Computed values

* PbGe3Si2N8 [R-3m]: MS0 mean atomic volume 10.2 A^3/atom
* WRh₃ [Pm3̄m]: r2SCAN mean atomic volume 14.1 A^3/atom [observed: WRh3 (P63/mmc): volume = 14.00 Å³/atom (diffraction)]